First-principles data

Within WC, HfW2VN2 in P4mm is found to have an electronic DOS in a window of about ±0.2 eV centered on the Fermi energy of 0.416 states/eV per atom.
TiS2 in P-3m1 (-1.5% biaxial strain in the (0001) plane) was studied in PBEsol, where its electronic DOS in a window of about ±0.2 eV centered on the Fermi energy equals 0.216 states/eV per atom and its mean carrier speed at the Fermi energy equals 3.882 10⁵ m/s.
YScTa2Ga4As4 in C222 was studied in PBE, where its electronic DOS in a window of about ±0.4 eV centered on the Fermi energy equals 0.423 states/eV per atom.
Within PET-OMat-S (machine-learned potential), K3Au3Sb2 in R-3m (uniaxial strain ε = -0.75% along [0001]) is found to have a minimum optical phonon frequency ω_min at the Γ point (imaginary modes negative) of 25.79 cm⁻¹.
Within PBE+D3(BJ), ScVS2Se2 in P3m1 is found to have a mass per unit volume of 4.407 g/cc, an average nearest-neighbor distance of 2.487 Å, a lattice parameter along the a axis of 3.329 Å, a unit-cell edge length c of 12.48 Å and an average distance from the Sc site to its 6 nearest neighbors of 2.622 Å.
NaOH in Pbcm was studied in PBEsol, where its E_form equals -1.37 eV per atom. Experiment gives NaOH (rhombic, Cmcm) a formation enthalpy of -425 kJ/mol (298 K).
Within PBE, ScHfFe4 in F-43m is found to have an electronic DOS in a window of about ±0.2 eV centered on the Fermi energy of 0.625 states/eV per atom, a near-E_F spin polarization of 13.80 % and a largest atomic spin magnetic moment of 1.922 μ_B.
Nb2MoN3 in P-6m2 was studied in PBE, where its theoretical energy band gap equals 0.00 eV.
Within PBE, VCrH in Cm (+3% biaxial strain in the (001) plane) is found to have a maximum distance from Cr to its first-shell neighbors of 1.747 Å and a lattice strain perpendicular to the (001) planes of -2.661 %.
CrH2 in Fm-3m was studied in r2SCAN (remark: not the ground state; doubtful), where its E_form equals 0.00 eV per atom.
Sc5B2N7 in R3m was studied in r2SCAN, where its direction-averaged hole mass m_h (harmonic mean) equals 4.820 m₀.
Within rev-vdW-DF2, alpha-germanium monosulfide (+1.2% biaxial strain parallel to (100)) (remark: without LO-TO splitting) is found to have a highest phonon wavenumber at q = 0 (without LO–TO splitting) of 317 cm⁻¹.
Sn2Ge2SSeTe2 in Pm was studied in rev-vdW-DF2, where its lattice parameter along the a axis equals 4.623 Å, its b-axis lattice constant equals 4.126 Å, its unit-cell edge length c equals 11.44 Å, its mass per unit volume equals 5.701 g/cc, its average nearest-neighbor distance equals 2.714 Å and its conventional-cell β equals 90.25 deg.
Within PBEsol, Pt2Pd2GeSi in Cm is found to have a volume of 15.7 Å3/atom.
Sr2ZrTiO6 in Pmm2 (at 8 GPa) was studied in r2SCAN, where its lattice parameter along the a axis equals 3.987 Å, its b-axis lattice constant equals 7.904 Å, its unit-cell edge length c equals 4.026 Å, its mass per unit volume equals 5.372 g/cc, its average nearest-neighbor distance equals 2.084 Å and its smallest first-neighbour distance of strontium equals 2.689 Å.
NbRuCoAl in P4mm (uniaxial strain ε = -1% along [001]) was studied in SevenNet-0 (machine-learned potential) (remark: doubtful: it relaxed to a cell whose proportions differ from the given one's by over 8%), where its strain-induced change in total energy equals 0.302 meV/atom and its uniaxial stress (+ tensile, − compressive) equals -0.688 GPa.
Within HSE06@PBE, MgZnSn2O6 in Pm is found to have a theoretical energy band gap of 2.07 eV.
Within PBE, Cu2Al3 in P-3m1 is found to have an electronic DOS in a window of about ±0.2 eV centered on the Fermi energy of 0.272 states/eV per atom, a Drude plasma energy ħω_p averaged over directions of 6.221 eV, an intraband plasma frequency ω_p (E ∥ ab) of 6.395 eV, a c-axis unscreened plasma energy of 5.858 eV, a mean ρ_0 × λ over crystal directions of 12.46 10⁻¹⁶ Ω m² and a basal-plane resistivity scaling figure of merit (ρ_0λ) of 12.13 10⁻¹⁶ Ω m².
rock-salt tantalum carbide in Fm-3m was studied in rSCAN, where its volume equals 11.1 Å3/atom. In the lab, it shows a volume of 11.04 Å³/atom (diffraction).
Ba3Cd2Sb4 in C2/m (uniaxial strain ε = +2% along [010]) was studied in PBE, where its lattice parameter along the a axis equals 18.06 Å, its b-axis lattice constant equals 5.031 Å, its unit-cell edge length c equals 7.745 Å, its mass per unit volume equals 5.720 g/cc, its average nearest-neighbor distance equals 3.149 Å and its smallest first-neighbour distance of barium equals 3.476 Å. Measurements on Ba3Cd2Sb4 (C2/m) find a = 17.835, b = 4.867, c = 7.684 Å (120 K, X-ray diffraction, on the paper's own axes).
Within PBE, a 2D sheet of NbWReS6 (uniaxial ΔL/L_0 = -0.5% along the in-plane direction orthogonal to a shortest lattice vector) is found to have a strain-induced change in total energy of 0.321 meV/atom and a σ_2D (uniaxial, tensile positive) of -0.663 N/m.
Within HSE06, rutile tin dioxide is found to have a theoretical E_g^dir of 2.658 eV. Measurements on it find a band gap of 3.6 eV (tetragonal).
Within Stillinger-Weber (force field), Zn4STe2Se in Pmm2 is found to have a compression modulus of 81 GPa.
Within r2SCAN, rock-salt lead sulfide is found to have a lattice parameter along the a axis of 5.967 Å, a mass per unit volume of 7.479 g/cc and an average nearest-neighbor distance of 2.984 Å. Measurements on PbS (Fm-3m) find a = 5.97 Å (rock salt, 298 K) and a density of 7.5 g/cm³ (cubic).